First-principles data

Task: estimate the PBEsol result for orthorhombic Bi2CaO4 in Imma, #74.
Answer: theoretical E_gap 1.67 eV

Q: What does PBE0@PBE give for tetragonal ZrHfCaBaO6 in I-4, #82 (+0.5% biaxial strain in the (100) plane)?
A: The theoretical E_gap is 6.38 eV.

Task: estimate the PBE result for trigonal VTi2Se3Te3 in P3m1, #156.
Answer: theoretical E_gap 0.00 eV

Q: What does PBE give for rhombohedral TiLa2ZnO6 in R-3, #148?
A: The theoretical E_gap is 3.11 eV.
In experiments on TiLa2ZnO6 (P21/c), the band gap is 3.9 eV (powder, diffuse reflectance).

Q: What does PBE0@PBE give for monoclinic Cd4SSe3 in Pm, #6?
A: The theoretical E_gap is 2.24 eV.

Q: What does HSE06@PBE give for Mg4GeSiO8 in P3m1?
A: The theoretical E_gap is 5.61 eV.

Q: What does HSE06@PBE give for MgTe in Fm-3m (+1% biaxial strain in the (001) plane)?
A: The theoretical E_gap is 1.00 eV.
Measurements on unstrained MgTe (phase not stated) find a band gap of 3.49 eV.

Q: What does PBE0 give for rutile FeF2 in P42/mnm?
A: The theoretical E_gap is 4.49 eV.